Computed values

cubic KCaWNbO6 (F-43m), external pressure of 10 GPa | DFT (PBE) | V/N 12.2 Å3/atom
orthorhombic Mg2CrSeO8 (Amm2), with the lattice vectors of Mg2CrWO8 | DFT (PBE) (remark: doubtful) | orientationally averaged effective hole mass (harmonic average) 2.186 mₑ
tetragonal W3P (I-42m) | DFT (PBEsol) | mass density 16.79 g/cm3 | nearest-neighbor distance averaged over all atoms 2.456 Å | lattice constant a 9.783 Å | lattice parameter c 4.816 Å | average distance from the W site to its first coordination shell 2.845 Å [experiment: a = 9.858, c = 4.8 Å (α-V3S type)]
tetragonal WRhCo2 (P4/mmm) | DFT (r2SCAN) | V/N 12.4 Å3/atom
tau-boride Hf2Ni21B6 | DFT (PBE) | net magnetic moment μ 0.00 μB/atom
orthorhombic Ca2BiTaO6 (Pmm2) | DFT (r2SCAN) (remark: doubtful) | orientationally averaged effective hole mass (harmonic average) 1.198 mₑ
orthorhombic PdNiGe2 (Pmc2_1), uniaxial [010] strain of -1.5% | DFT (PBEsol) | electronic DOS in a window of about ±0.2 eV centered on the Fermi energy 0.251 states/eV per atom | E_strain 1.349 meV atom⁻¹ | uniaxial stress σ (positive in tension) -1.659 GPa
cubic LiCdAuSn (F-43m) | PET-OMat-S (machine-learned potential) | elastic tensor component C11 46.45 GPa | elastic tensor component C12 53.99 GPa | elastic tensor component C44 16.11 GPa
A15 V3Ga | DFT (LDA) | net magnetic moment μ 0.00 μB/atom
Mo2C (Fd-3m), on the lattice of Ti2C | WC | electronic DOS in a window of about ±0.4 eV centered on the Fermi energy 0.606 states/eV per atom
cubic BaTiO3 (Pm-3m) | DFT (LDA) | calculated energy band gap 1.58 eV [experiment: band gap 3.41 eV (thermal gap from high-temperature equilibrium conductivity (above 600 C), conductivity minimum vs PO2)]
tetragonal Gd2CuO4 (I4/mmm), uniaxial [110] strain of -1% | DFT (PBEsol) (remark: doubtful) | electronic DOS in a window of about ±0.2 eV centered on the Fermi energy 0.107 states/eV per atom | spin polarization near the Fermi level 9.63 %
Li2H2OSe (Pm) | DFT (PBEsol) | calculated minimum direct band gap 2.529 eV
Ir2GaPb (P-6m2), on the lattice of Ir2GaSb | DFT (PBEsol) | electronic DOS in a window of about ±0.2 eV centered on the Fermi energy 0.496 states/eV per atom | mean magnitude of the group velocity on the Fermi surface 4.097 10⁵ m/s
orthorhombic Si2GeO6 (C222), +1.5% (001) biaxial strain | rigid-ion Morse (force field) | V/N 15.0 Å3/atom
MnTaNbO6 (P42nm), on the lattice of MgTaNbO6 | DFT (PBEsol) | largest atomic spin magnetic moment 4.252 μB
rhombohedral NaBiTiSnO6 (R3), uniaxial [11-20] strain of -2% | PET-OMat-S (machine-learned potential) | V/N 12.6 Å3/atom
monoclinic Ti2TaNb2N5 (C2/m) | SevenNet-l3i5 (machine-learned potential) | formation energy per atom -1.28 eV per atom
cubic CsPbBr3, uniaxial strain ∥ [111]: +1.6%, transverse dimensions constant | PW91 | orientationally averaged effective hole mass (harmonic average) 0.181 mₑ | E_strain 0.792 meV atom⁻¹ | uniaxial stress σ (positive in tension) 0.378 GPa [experiment: unstrained CsPbBr3 (Pnma): hole mass 0.26 m_e (angle-resolved photoelectron spectroscopy)]
orthorhombic HfNbN2 (Ama2) | PW91 (remark: doubtful: it includes the strain energy of another functional's geometry) | energy relative to the P-6m2 ordering -18.15 meV atom⁻¹
monoclinic ZnInGaTe4 (C2) | DFT (r2SCAN) | shortest In–neighbor distance in the first coordination shell 2.812 Å | maximum first-shell In–neighbour separation r_max 2.812 Å
Ca4PSbO (I4mm), +1.6% biaxial strain in the (001) plane | DFT (PBEsol) | strain perpendicular to the (001) plane -0.937 %
rhombohedral MnGeO3 (R3c), external pressure of 2.5 GPa | DFT (PBEsol) (remark: not the ground state) | V/N 9.8 Å3/atom [experiment: MnGeO3 (Pbca) at ambient pressure: volume 12.07 Å³/atom (diffraction)]
monoclinic ZrCl4 (P2/c) | DFT (LDA) | calculated energy band gap 3.22 eV
NaFe4Sb12 (Im-3), +4.5% biaxial strain in the (001) plane, other dimensions held | SevenNet-l3i5 (machine-learned potential) | E_strain 45.17 meV atom⁻¹ | average in-plane normal stress (+ tensile, − compressive) 6.157 GPa
GeSi3 (P-4m2), -3% biaxial strain in the (001) plane | DFT (PBEsol) | lattice constant a 3.772 Å | lattice parameter c 5.624 Å | mass density 3.256 g/cm3 | nearest-neighbor distance averaged over all atoms 2.343 Å | shortest Si–neighbor distance in the first coordination shell 2.334 Å | maximum first-shell Si–neighbour separation r_max 2.371 Å
AlVSe4, two-dimensional crystal, in-plane ε_xx = ε_yy = -0.75% | DFT (PBE) | work function Φ 5.49 eV
monoclinic Ge2Si4C (Cm), -3% (010) biaxial strain | GFN1-xTB (tight binding) | electronic DOS in a window of about ±0.4 eV centered on the Fermi energy 0.109 states/eV per atom
trigonal Ga2AlAsSb2 (P3m1), +1.5% (0001) biaxial strain | SevenNet-l3i5 (machine-learned potential) | V/N 28.4 Å3/atom
orthorhombic Fe2CoPdNi4 (Pmmm) | DFT (PBE) | net magnetic moment μ 1.28 μB/atom
orthorhombic CsO3Cl (Pnma) | DFT (PBEsol) | conduction-band effective mass 2.31 mₑ
hexagonal ordered Cd0.5Hg0.5Te (P-6m2), external pressure of 2 GPa | RPBE | mean magnitude of the group velocity on the Fermi surface 3.483 10⁵ m/s